{"formula": "monoclinic AgBr2FeI2", "sg": "C2, #5", "xc": "r2SCAN+rVV10", "maximum site-projected spin moment [μ_B]": 3.784}
{"formula": "Eu4Sb2O", "sg": "I4/mmm", "case": "+2.4% biaxial strain in the (001) plane, other dimensions held", "xc": "HSE06", "maximum site-projected spin moment [μ_B]": 6.735}
{"formula": "Fe3N", "sg": "P6322", "case": "spins up-down-up-down", "xc": "AM05", "maximum site-projected spin moment [μ_B]": 1.420, "energy relative to the FM-initialized state [meV per Fe atom]": 144.7, "experiment": "Fe3N (P6322): ordered moment = 2 μB (powder, for Fe, SQUID magnetometry)"}
{"formula": "Na2InNiF8", "sg": "P2/m", "case": "on the lattice of Ag2InNiF8", "xc": "LDA", "maximum site-projected spin moment [μ_B]": 0.777}